mBEEF gives Cd incorporated on the In sublattice (11-fold site) in CaIn5Pt in P4/mmm, no. 123 (1 in 20) a DOS near E_F (about ±0.4 eV) of 0.316 states/eV per atom.

vdW-DF2 predicts that In incorporated on the Cd sublattice (site 2 of 2) in Be2Cd2S7Zn3 in Cm, no. 8 (1 in 6) (remark: doubtful: it includes the strain energy of another functional's geometry) has an energy of substitution of 1.1 eV.

vdW-DF-cx gives a (001) film of Ba3Pd3Cu (about 15 Å thick (on the ordered crystal's own axes)) a WF of 1.7 eV.

r2SCAN-L gives O6Sc2VZn in P1, no. 1 a largest local spin magnetic moment μ_spin of 0.928 μ_B.

DFT (r2SCAN) predicts that W incorporated on the Pd sublattice in merenskyite (PdTe2) (1 in 9) (remark: doubtful: a missing or small moment may come from starting with too little spin, or none) has a DOS near E_F (about ±0.4 eV) of 0.535 states/eV per atom.

r2SCAN0 gives Ba4Ca5Se3Te6 in C2 a calculated electronic band gap of 3.2 eV.

Measurements on undoped GaSe (P63/mmc) find a band gap of 2.0 eV. HSE06+D3(BJ) predicts that Ni substituting for Ga in β-GaSe in P63/mmc (1 in 16) (remark: doubtful: the run may have ended in a false, metastable or unconverged electronic or spin state) has a calculated largest spacing between adjacent energy levels near the Fermi level of 0.395 eV and a calculated energy of the lowest unoccupied state relative to the highest occupied state of 0.000 eV.

hybrid DFT (HSE06) predicts that Li substituting for Mg (next to 2 Ca and 10 Mg) in CaMg14Hf in P-6m2 (1 in 28) (remark: doubtful: it includes the strain energy of another functional's geometry) has an energy of substitution of 0.0 eV.

HSE12 gives Mo substituting for Ti in Ti2Co3Ni in R-3m (1 in 8) (remark: doubtful: the cells may be in different spin or electronic states, so their differences needn't come from the stated change) a DOS near E_F (about ±0.4 eV) of 0.367 states/eV per atom.

r2SCAN+SOC predicts that MgPd2Pt5(100) surface in I4/mmm, no. 139 (5.8 Å film) has a DOS near E_F (about ±0.2 eV) of 1.232 states/eV per atom.

hybrid DFT (HSE06) predicts that BaCu2Rh(11-20) surface in R3m, no. 160 (8.6 Å film) has a WF of 2.9 eV.

PBEsol+DMFT predicts that LiNbO3-type MgO3Ti in R3c, no. 161 has a largest local d moment surviving at long times in the paramagnet of 0.024 μ_B and a max. d-shell μ_inst of 1.173 μ_B.